1. ScPtSn (P-62m): DFT-r2SCAN formation energy -1.08 eV per atom
2. NaBa3IrO6 (R-3c), neutral vacancy on the barium sublattice, 44-atom host supercell, chemical potentials taken from the elemental phases: DFT-r2SCAN (remark: doubtful: two programs disagree under PBEsol) formation energy 5.51 eV
3. Zr4GaSi (P4/mcc), (101)-oriented surface, 8.3 Å thick film: DFT-HSE06 (remark: doubtful: it includes the strain energy of another functional's geometry) surface energy 1.99 J/m²
4. MnNi6Ga (P-6m2): WC density of states within about 0.4 eV of the Fermi level 1.132 states/eV per atom, spin polarisation near the Fermi level -3.05 %, largest spin moment on one atom 2.989 μB
5. Mg6Sn5Bi (Immm), (001)-oriented surface, 7.2 Å thick film: r2SCAN+D3(BJ) calculated band gap 0.00 eV
6. Ti5Pd (P2/m): DFT-PBEsol bulk modulus 133 GPa
7. scheelite-type ScVO4 (I41/a): DFT-HSE06 calculated widest gap near the Fermi level 4.117 eV, calculated gap between filled and empty levels 4.117 eV [expt.: ScVO4 (I41/amd): optical gap 3.49 eV (77 K, lowest band of the luminescence excitation spectrum)]
8. Nb3Pd2 (I4/mmm): DFT-r2SCAN lattice constant a 2.800 Å, lattice constant c 21.09 Å, density 9.873 g/cm³, mean distance to the nearest neighbour 2.800 Å, shortest distance between two atoms 2.800 Å [expt.: Nb0.6Pd0.4 (alloy, α-Mn type, I-43m): density 10.2 g/cm³]